{"compound": "MgZnSnO4", "space_group": "P4122", "method": "G0W0 with the Bethe-Salpeter equation (from r2SCAN)", "remark": "estimated for the indirect exciton, with the direct one at 4.64 eV", "computed optical band gap (G0W0-BSE) [eV]": 4.47}
{"compound": "Ga4Cr2O9", "space_group": "P-3c1, No. 165", "method": "r2SCAN+U", "modulus of rigidity [GPa]": 112, "elastic modulus (E) [GPa]": 290}
{"compound": "MoP4", "space_group": "C2/c, No. 15", "method": "GGA-PBEsol", "mass per unit volume [g/cm^3]": 4.59, "ΔE vs. competing phases [meV/atom]": -38, "electronic DOS g(EF) [per eV per atom]": 0.08}
{"compound": "Ba12Ru3MoO28", "space_group": "P1, No. 1", "method": "r²SCAN", "ΔHf [eV per atom]": -2.1}
{"compound": "antiperovskite Sr3PbO", "space_group": "Pm-3m, No. 221", "system": "(110) surface", "method": "r2SCAN+rVV10", "work function φ [eV]": 1.9}
{"compound": "hexagonal FeSn", "expt.": "ordered moment 1.5 μB (B35, for Fe, 77 K)", "method": "r²SCAN", "largest atom-resolved magnetic moment [μB]": 2.60, "net magnetization [T]": 0.76, "magnitude of the spin polarization at the Fermi level [%]": 8, "magnetic energy difference ΔE = E_other − EFM (lowest-energy other order) [meV per magnetic atom]": 13}
{"compound": "TiGeSi", "space_group": "C2/c", "system": "(11-1) surface", "method": "r²SCAN", "remark": "on (11−1), nearest to Ge", "EFS(H2O dissociation, adjacent fragments, r²SCAN) [eV]": -0.52}
{"compound": "Ca2Pd4Ge3", "space_group": "Cmce, No. 64", "method": "r²SCAN", "computed electronic band gap [eV]": 0.0}
{"compound": "Nb4N5", "space_group": "I4/m", "system": "interstitial Sc", "method": "r²SCAN", "remark": "with one Nb atom pushed out of its site, with the framework broken", "binding energy of an extra scandium atom to the host lattice [eV]": 2.63}
{"compound": "SrGa2Br6", "space_group": "R3, No. 146", "method": "r²SCAN", "bulk elastic modulus [GPa]": 4}
{"compound": "scheelite-type PbWO4", "space_group": "I41/a, No. 88", "expt.": "band gap 3.9 eV (scheelite)", "method": "G₀W₀@r2SCAN", "bandgap calculated with G0W0 [eV]": 4.96}
{"compound": "Heusler Co2TaGa", "expt.": "volume 12.99 Å³/atom (diffraction)", "method": "r2SCAN+rVV10", "average volume per atom [Å³/atom]": 13}
{"compound": "Ti2Si", "space_group": "I4/mcm, No. 140", "system": "(101) surface", "method": "r²SCAN", "work function φ [eV]": 3.6}
{"compound": "Mg2Pd5Te", "space_group": "Pbam, No. 55", "system": "(010) surface", "method": "r²SCAN", "surface energy σ [J m-2]": 0.9}
{"compound": "Er2Co2Sn", "space_group": "Immm, No. 71", "method": "r²SCAN", "bulk elastic modulus [GPa]": 89}
{"compound": "HgGa2Te4", "space_group": "I-42m, No. 121", "method": "r2SCAN+rVV10", "average volume per atom [Å³/atom]": 32}
{"compound": "Sr2Bi2O5", "space_group": "Pnma, No. 62", "method": "r²SCAN", "net magnetization [μB per atom]": 0.0}
{"compound": "CeAu4Zn2", "space_group": "I4/mmm", "method": "r²SCAN", "computed electronic band gap [eV]": 0.0}
{"compound": "Er2(CN2)NBr", "space_group": "Cmmm, No. 65", "method": "r2SCAN+rVV10", "ΔHf [eV per atom]": -1.6}
{"compound": "MgHgSi2As4", "space_group": "I-4", "method": "r²SCAN", "net magnetization [μB per atom]": 0.0}
{"compound": "MgGa2SiAs4", "space_group": "I-42m, No. 121", "system": "(102) surface", "method": "r²SCAN", "remark": "on (102), N next to Si, H to As", "Ea(NH3* dissociation, r2SCAN) [eV]": 1.04, "EFS(NH3 dissociation, adjacent fragments, r²SCAN) [eV]": -0.98, "transition-state energy ETS for dissociative adsorption of NH3 (r²SCAN) [eV]": -0.405}
{"compound": "rhombohedral BS", "method": "HSE", "computed smallest direct gap [eV]": 4.27}
{"compound": "TiSn24Ge7O40", "space_group": "P1, No. 1", "method": "r2SCANh", "net magnetization [μB per atom]": 0.0}
{"compound": "Zn2Sn2As3P", "space_group": "C2, No. 5", "system": "(001) surface", "method": "r2SCAN+rVV10", "surface energy σ [J m-2]": 0.8}
{"compound": "BaAl2Ti2O8", "space_group": "C2/c, No. 15", "method": "r²SCAN", "average volume per atom [Å³/atom]": 16}
{"compound": "Pt3Au7", "space_group": "C2/m, No. 12", "method": "RPBE", "ΔE_N (RPBE) [eV]": 1.14}
{"compound": "AgZn2AlSe4", "space_group": "I-42m, No. 121", "method": "r2SCAN+rVV10", "average volume per atom [Å³/atom]": 23}
{"compound": "LuCuW2O8", "space_group": "P2/c, No. 13", "method": "DD-r2SCANH with spin-orbit coupling", "difference between the lowest direct and fundamental band gaps (E_dir − Eg) in DD-r2SCANH [eV]": 0.14}
{"compound": "α-Sr2VO4", "method": "r²SCAN", "remark": "the magnetic order is undecided", "largest atom-resolved magnetic moment [μB]": 0.79, "net magnetization [T]": 0.13, "magnitude of the spin polarization at the Fermi level [%]": 99, "magnetic energy difference ΔE = E_other − EFM (lowest-energy other order) [meV per magnetic atom]": 0.0}
{"compound": "FePd4", "space_group": "I4/m, No. 87", "system": "(121) surface", "method": "r²SCAN", "remark": "on (121), next to Fe and Pd", "EFS(H2S dissociation, adjacent fragments, r²SCAN) [eV]": -1.47}
{"compound": "W11Cr5", "space_group": "Pm, No. 6", "method": "r²SCAN", "ΔHf [eV per atom]": 0.2}
{"compound": "La6MgCo2", "space_group": "Immm, No. 71", "system": "(101) surface, spin-unpolarized", "method": "r²SCAN", "work function φ [eV]": 2.9}